Benchmark for Mn2VO4(OH) (Pnma)

### Volume
| source | value | notes |
|---|---|---|
| r2SCAN+U | 11.55 Å³/atom | calculated |
| expt. | 11.62 Å³/atom | 293 K, diffraction |